NiV in #11, -0.8% [010] uniaxial strain / OFR2 / volume 11 Å³ per atom
HfPd3 in #221 / rSCAN / density of states within about 0.4 eV of the Fermi level 0.403 states/eV per atom
La2PdSn in #123 / GAM / density of states within about 0.4 eV of the Fermi level 1.290 states/eV per atom
AcCsSeTe in #160, -0.8% [0001] uniaxial strain / PBEsol / volume 41 Å³ per atom
AlAs4In3 in #121 / LDA / calculated smallest direct gap 0.201 eV
CdMg2Te4Zn in #25, [010]–[100] shear strain: +1.12% / r²SCAN (remark: without LO-TO splitting) / highest zone-center phonon 264 cm⁻¹
Ag6In in #12 / SG4 / calculated band gap 0.0 eV
monoclinic HfO2 in P21/c, +2.25% shear strain between [001] and [010] / evGW@r2SCAN / calculated smallest direct gap 6.520 eV; vs expt.: unstrained HfO2 (monoclinic, P21/c): smallest direct gap 5.61 eV (powder, 300 K, diffuse reflectance)
Ge2InSbSe5 in #156 / r2SCAN+rVV10 / formation energy -0.3 eV per atom
AgIr7 in #123, -1.5% (110) biaxial strain / optPBE-vdW / volume 15 Å³ per atom
CaTeF6 in C2/m / SevenNet-l3i5 (machine-learned potential) / formation energy -2.8 eV per atom
AuCNiY2 in #123 / MACE-MPA-0 (machine-learned potential) / shear modulus (Hill average) 46.21 GPa / Young's modulus (Hill average) 120.9 GPa / elastic constant C11 163.0 GPa / elastic constant C12 60.78 GPa / elastic constant C13 62.26 GPa / elastic constant C33 270.4 GPa